compound & space group & functional & result & lab value \\
\hline
defect chalcopyrite CdIn2Te4 & I-4 & MS2 & E_form -0.33 eV/atom & - \\
Heusler Co2TiAl & Fm-3m & LAK & spin moment at the Co site 1.43 μB & ordered moment 0.35 μB (for Co) \\
α-Mg2SiO4 & - & BEEF-vdW & theoretical smallest valence-to-conduction band separation at the same k-point 4.85 eV & band gap 8.7 eV (forsterite, 300 K, normal-incidence specular reflectance) \\
C15 LaPt2 & - & rev-vdW-DF2 & net magnetization 0.00 μB/atom & - \\